Computed values

compound  symmetry  system  method  remark  result  observed
ordered Ba$_2$Zn$_{0.5}$Hg$_{0.5}$As$_{0.5}$P$_{1.5}$  P1, triclinic  -  r2SCAN0  -  calculated band gap 1.81 eV  -
ordered Ga$_{0.8}$Al$_{0.2}$P$_{0.8}$As$_{0.2}$  I$\bar{4}$m2, tetragonal  (100) slab, 3.9 Å thick layer  DFT-HSE06  -  mean distance to the nearest neighbour 2.296 Å; distance between the film's outermost nuclei 7.155 Å; shortest distance between two atoms 2.277 Å  -
Ga8P3As5  R3m  neutral P-on-Ga antisite (site 5 of 8), 48-atom cell, from the pure elements  GAM  doubtful: it includes the strain energy of another functional's geometry  defect formation energy 2.99 eV  -
Zr3Mo3N4  R32  -  DFT-PBEsol  -  density of states within about 0.4 eV of the Fermi level 0.498 states/eV per atom  -
Y$_2$ScN$_3$  P$\bar{3}$m1, trigonal  -  HSEsol  -  calculated smallest direct gap 1.550 eV  -
La$_2$Pd$_3$AgP$_4$  C222, orthorhombic  Au$_\text{Pd}$ defect (4-fold site), 1-in-9 replacement  PET-OMat-S (machine-learned potential)  -  substitution energy 0.72 eV  -
Sc$_4$CuAg$_3$O$_8$  R$\bar{3}$m, rhombohedral  -  DFT-PBEsol  -  energy of mixing from ScCuO2 and ScAgO2 in the R-3m structure 11.78 meV/atom; hole mass (harmonic mean over directions) 0.833 m_e  -
Ti$_3$Ta$_2$Al$_2$C$_3$  R3m, rhombohedral  neutral V$_\text{C}$ defect (site 3 of 3), 40-atom supercell  r2SCAN+SOC  -  density of states within about 0.4 eV of the Fermi level 0.407 states/eV per atom  -
zinc orthovanadate (Zn$_3$V$_2$O$_8$)  Cmce, orthorhombic  Pt$_\text{V}$ defect, 1-in-4 replacement  r2SCAN50  -  calculated widest gap near the Fermi level 5.904 eV; calculated gap between filled and empty levels 5.904 eV; net spin moment of the cell 1 μB; largest spin moment on one atom 0.440 μB  undoped Zn3V2O8 (Cmce): band gap = 2.96 eV (powder, UV-vis absorption edge with integrating sphere)
Au2Ga5  -  (001) film, about 10 Å thick (on the ordered crystal's own axes), with Ag for the outermost Au  DFT-PBEsol  -  mean distance to the nearest neighbour 2.599 Å; height between the outermost atoms 8.201 Å; distance from a replaced site to the nearest atom of the rest of the film 2.603 Å  -
VNbO$_4$  C2/m, monoclinic  (001) slab, 6.2 Å thick layer  HISS  doubtful: this k-mesh is coarse for a metal  electron affinity 2.58 eV  -
Zr3InC  C2/m  neutral Zr vacancy (15-fold site), 30-atom cell, from the pure elements  DFT-PBEsol  -  defect formation energy 4.52 eV  -
chalcopyrite magnesium silicon arsenide  I$\bar{4}$2d, tetragonal  -  DFT-HSE06  -  lattice constant a 5.920 Å; lattice constant c 10.69 Å  a = 5.908, c = 10.6 Å
Ruddlesden-Popper Sr2TiO4  I4/mmm  H substituting for O (next to 1 Ti), 1 in 20  DFT-PBEsol  doubtful  net spin moment of the cell 0.111 μB; largest spin moment on one atom 0.017 μB  -
PbSi2C3  P3m1  P substituting for Si (site 1 of 4), 1 in 12  PET-MAD-S 1.6 (machine-learned potential)  -  substitution energy 0.97 eV  -
ordered Cs$_{1.5}$Rb$_{0.5}$AgP  Pm, monoclinic  neutral Rb$_\text{Ag}$ defect, 32-atom supercell, referenced to the pure elements  PBEsol+D3  doubtful: it includes the strain energy of another functional's geometry  defect formation energy 0.74 eV  -
RbScS2O8  P-3  neutral H interstitial, 36-atom cell, from the pure elements  MACE-MPA-0 (machine-learned potential)  -  defect formation energy 2.24 eV  -
MgSc6Cu5  Cmmm  (010) surface, 6.9 Å film  DFT-r2SCAN  -  mean distance to the nearest neighbour 2.739 Å; distance between the film's outermost nuclei 4.782 Å; shortest distance between two atoms 2.644 Å  -
ordered MgZr$_{0.5}$Ti$_{0.5}$  P4mm, tetragonal  (110) slab, 8.4 Å thick layer  DFT (LDA)  doubtful: it includes the strain energy of another functional's geometry  surface energy 1.39 J/m2  -
NaLiZnSe2(010) surface  C2/m  thickness t = 8.1 Å  DFT-HSE06  -  ionization energy 5.45 eV  -
KNa$_2$Sb  Fm$\bar{3}$m, cubic  (110) slab, 8.2 Å thick layer  HISS  doubtful: it includes the strain energy of another functional's geometry  surface energy 0.42 J/m2  -
TiTaCN  R3m, rhombohedral  (11$\bar{2}$0) slab, 7.7 Å thick layer  SevenNet-l3i5 (machine-learned potential)  -  surface energy 2.58 J/m2  -
MgCd2Hf3N6  P31m  -  RPA@r2SCAN  -  energy of mixing from MgHfN2 and CdHfN2 in the P3m1 structure 2.511 meV/atom  -
ordered LaP$_{0.25}$Sb$_{0.75}$  Cmmm, orthorhombic  -  SevenNet-l3i5 (machine-learned potential)  -  elastic Debye temperature 224.8 K  -